Computed values

Q: What does PBE give for CmPtAl (space group No. 62)?
A: The cell volume per atom is 20 Å³ per atom.

In experiments on As2O3 (P21/c), the band gap is 4.0 eV (monoclinic) and the density is 4020 kg/m³ (monoclinic (claudetite II)).
Q: What does HSE06+D3 give for claudetite (As2O3)?
A: The computed E_g (direct) is 5.27 eV, the calculated density is 4.31 g/cm³ and the energy above the lowest-energy combination of other phases is -112 meV/atom.

Task: estimate the r2SCAN+U result for LiFe3O6 (space group P-31m).
Answer: computed E_g (direct) 1.08 eV

Task: estimate the r2SCAN result for spinel Sn3N4.
Answer: total magnetic moment per atom 0.0 μB/atom

Q: What does r2SCAN give for Y2Co3Al (space group No. 166)?
A: The formation energy is -0.2 eV/atom.

Task: estimate the r2SCAN+rVV10 result for U3ScSb5 (space group P63/mcm).
Answer: computed band gap 0.0 eV

Q: What does r2SCAN give for Ba2TaMoO6 (space group P63/mmc) (no spin)?
A: The formation energy is -2.9 eV/atom.

Task: estimate the r2SCAN+rVV10 result for Ba3Ag2AuP3 (space group No. 63).
Answer: formation energy -0.9 eV/atom

In experiments on FeF3 (R-3c), the volume is 12.98 Å³/atom (diffraction).
Task: estimate the r2SCAN+U result for FeF3 (space group Amm2).
Answer: cell volume per atom 14 Å³ per atom

Task: estimate the PBE+D3 result for (C3N3Cl3)(Cl2)2 (space group No. 8).
Answer: cell volume per atom 21 Å³ per atom

Q: What does r2SCAN give for Co2O4H (space group No. 10)?
A: The cell volume per atom is 7 Å³ per atom.

Q: What does r2SCAN+rVV10 give for Ag2AuCl4 (space group No. 65)?
A: The total magnetic moment per atom is 0.0 μB/atom.

Task: estimate the r2SCAN+U result for KCuMnO4 (space group No. 11).
Answer: cell volume per atom 13 Å³ per atom

Q: What does r2SCAN give for Ti2Co3Si (space group No. 166)?
A: The formation energy is -0.5 eV/atom.

Task: estimate the PBE result for Dy3Mg13 (space group No. 229).
Answer: calculated density 3.35 g/cm³, energy above the lowest-energy combination of other phases 30 meV/atom and total density of states (TDOS) at E_F 0.82 per eV per atom

Q: What does r2SCAN+rVV10 give for Tl2GeTeO6 (space group No. 146)?
A: The total magnetic moment per atom is 0.0 μB/atom.